Computed values

* LaMnSi2 (Cmcm), -3% biaxial strain in the (100) plane, other dimensions held: GGA-PBEsol mean distance to the nearest neighbour 2.484 Å, shortest distance from La to its first shell of neighbours 3.035 Å, longest distance from La to its first shell of neighbours 3.265 Å
* nickel bromide (NiBr2) (R-3m): LDA (remark: doubtful) volume 19.9 Å³/atom; vs measured: volume = 24.21 Å³/atom (diffraction)
* Al3LiGd (I4mm), lattice parameters set to GdCuAl3 values: PW91 density of states within about 0.2 eV of the Fermi level 0.298 states/eV per atom, spin polarisation near the Fermi level -21.91 %, largest spin moment on one atom 7.008 μB
* SnCoNb (F-43m), under biaxial strain of +0.75% in the (001) plane: GW (G0W0@PBE) theoretical band gap 0.89 eV
* ScGe2GaTe5 (P3m1): LDA density of states at the Fermi level 0.420 states/eV per atom
* alpha-cristobalite silica (P43212): PBE0@PBE theoretical smallest direct gap 8.174 eV; vs measured: SiO2 (P42/mnm): optical gap = 8.75 eV (single crystal, 290 K, optical absorption threshold)
* MoVS4 (P-3m1), +1% uniaxial strain along [1-100], other dimensions held: GGA-PBE theoretical band gap 0.00 eV
* TiTaVC3 (P3m1): PET-OMat-S (machine-learned potential) volume 10.2 Å³/atom
* hexagonal tantalum diboride: PET-MAD-S 1.6 (machine-learned potential) volume 9.1 Å³/atom; vs measured: volume = 8.81 Å³/atom (diffraction)
* Cr2TiHfN4 (P2/m), lattice parameters set to HfTiV2N4 values: optB88-vdW net magnetic moment 0.52 μB/atom
* BiGaI (P-3m1): PBE+D3(BJ) formation energy -0.20 eV/atom
* BiSbTe3 (Pmc21): PET-OMAD-S+D3(BJ) (machine-learned potential) volume 30.1 Å³/atom
* La2ScAlO6 (R-3), -0.8% biaxial strain in the (0001) plane: GGA-PBEsol volume 11.8 Å³/atom
* GeSi2O6 (C2), +2.4% uniaxial strain along [100]: PET-OMat-S (machine-learned potential) energy relative to the unstrained cell 1.720 meV/atom, uniaxial stress, positive in tension 1.685 GPa
* Sr2HfZrO6 (Fm-3m): r²SCAN (remark: doubtful) hole mass (harmonic mean over directions) 1.261 m_e
* GaAlBN3 (Cm): rev-vdW-DF2 volume 9.4 Å³/atom